BiNaTe2 in P3m1; PET-MAD-S 1.6+D3(BJ) (machine-learned potential); volume per atom: 40.1 Å3/atom
Ba3PBi in P6_3/mmc; PET-OMat-S+D3(BJ) (machine-learned potential); volume per atom: 39.4 Å3/atom
SnCsClBr2 in Pmmm; AM05; volume per atom: 36.9 Å3/atom
ordered Al0.5In0.5N in R-3m; PBE; volume per atom: 10.7 Å3/atom
Co2Hf in Fd-3m; LDA; volume per atom: 12.5 Å3/atom; vs experimental value: volume 13.68 Å³/atom (diffraction)
TiGeSi in F222; r2SCAN; volume per atom: 14.9 Å3/atom
Ni3Co3Fe2 in P-4m2; PET-OMat-S (machine-learned potential); volume per atom: 11.0 Å3/atom
TiNbRu2Al4 in P-4m2; PBE; volume per atom: 15.0 Å3/atom
In2AgCuS4 in P-4m2, superlattice with 1/1 periodicity; PBEsol; volume per atom: 22.2 Å3/atom
ordered AlAs0.5P0.5 in Pmmn, superlattice with 4/4 periodicity; PET-OMAD-S (machine-learned potential); volume per atom: 16.9 Å3/atom
AuAg in P3m1, superlattice with 2/2 periodicity; PBEsol; volume per atom: 16.8 Å3/atom
Zr2Hf2CN3 in Cm, superlattice with 4/4 periodicity; PET-OMat-S (machine-learned potential); volume per atom: 12.1 Å3/atom
Sn3HfSe4S4 in R3m, superlattice with 1/1 periodicity; MACE-MPA-0 (machine-learned potential); volume per atom: 25.9 Å3/atom
CuCo2Ge2 in Pmma; r2SCAN; volume per atom: 12.6 Å3/atom
BaSrMoWO6 in P4mm, 1 + 1 superlattice; PET-OMat-S (machine-learned potential); volume per atom: 14.0 Å3/atom
ScInN2 in I41/amd; SevenNet-0+D3(BJ) (machine-learned potential); volume per atom: 12.0 Å3/atom